Computed values

r2SCAN+U run on VBO4 (No. 82) finished: bulk modulus = 21 GPa
r2SCAN run on Sc8C4S2IBr (No. 25) finished: bulk modulus = 103 GPa
r2SCAN+U run on Sr8Ti7O20(O2)2 (No. 2) finished: bulk modulus = 148 GPa
r2SCAN run on Co7Si18 (No. 166) finished: bulk modulus = 164 GPa
r2SCAN+rVV10 run on CsRh4Zn2As2 (No. 123) finished: bulk modulus = 71 GPa
r2SCAN+rVV10 run on CsHf2Zr2N5 (P63/mmc) finished: bulk modulus = 166 GPa
r2SCAN run on TlYCdS3 (Cmcm) finished: bulk modulus = 31 GPa
r2SCAN run on YHfRe3Os (No. 186) finished: bulk modulus = 246 GPa
r2SCAN run on KNbTeO6 (P41) finished: bulk modulus = 110 GPa
r2SCAN run on NaMoSeS (P-1) finished: bulk modulus = 75 GPa
r2SCAN run on LiMoO3 (No. 161) finished: bulk modulus = 142 GPa
r2SCAN+U+rVV10 run on copper(I) perrhenate (No. 14) finished: bulk modulus = 72 GPa; vs experiment: CuReO4 (I41cd): bulk modulus = 26 GPa (295 K, synchrotron X-ray diffraction in a diamond anvil cell with helium)
r2SCAN+rVV10 run on Sr3Pd2B2ON2 (No. 139) finished: bulk modulus = 111 GPa
r2SCAN run on Ca3Ni2GeSi3O15 (P-1) finished: bulk modulus = 142 GPa
r2SCAN+rVV10 run on MoFeSi (Pnma) finished: bulk modulus = 211 GPa
r2SCAN+U run on MnGe7V8O32 (Fmm2) finished: bulk modulus = 257 GPa